Simulation summary

AM05 gives Ba₅Sb₂OS (space group P4/mmm) a frequency of the lowest Γ-point optical mode (negative values denote imaginary frequencies) of -92.44 cm⁻¹.

PET-OMat-S (machine-learned potential) predicts that GeSi5 (space group I-4m2) has a direction-averaged lattice contribution to the thermal conductivity at 300 K of 59.95 W m-1 K-1, a κ_L perpendicular to c at 300 K of 67.38 W m-1 K-1, a phonon thermal conductivity along the c-axis at 300 K of 45.08 W m-1 K-1 and an average lattice thermal conductivity of the isotopically pure crystal at 300 K of 66.29 W m-1 K-1.

r2SCAN predicts that Sn₅GeSi₃C (space group Cm) (under an applied pressure of 1 GPa) has a largest C–ligand distance in the first coordination shell of 2.356 angstrom and a dilatation ΔV/V of -1.433 %.

As measured, SrLuCuS3 (Cmcm) has a volume of 21.15 Å³/atom (298 K, diffraction). PBEsol predicts that SrLuCuS3 (space group Cmcm) has an atomic volume of 20.3 Å^3/atom.

PBEsol gives InBSb₂ (space group C222) a bulk modulus K of 53 GPa.

PBEsol gives Y₂C₃N₆ (space group C2/m) (-1.2% (001) biaxial strain) a frequency of the lowest Γ-point optical mode (negative values denote imaginary frequencies) of 111.8 cm⁻¹, a direction-averaged optical dielectric constant of 4.714 and a zero-frequency electronic refractive index (directional average) of 2.171.

HSE12s predicts that Al₅Ag (space group C2/m) has an atomic volume of 16.6 Å^3/atom.

r2SCAN gives Al₃Ga₂NiSc₃ (space group P6̄2m) a phonon-limited in-plane resistivity ρ_ab at 300 K of 29.66 micro-ohm cm, a 300 K lattice-scattering resistivity along c of 31.76 micro-ohm cm, an electron-phonon coupling strength λ of 0.180 and an electron MFP at 300 K of 10.35 nm.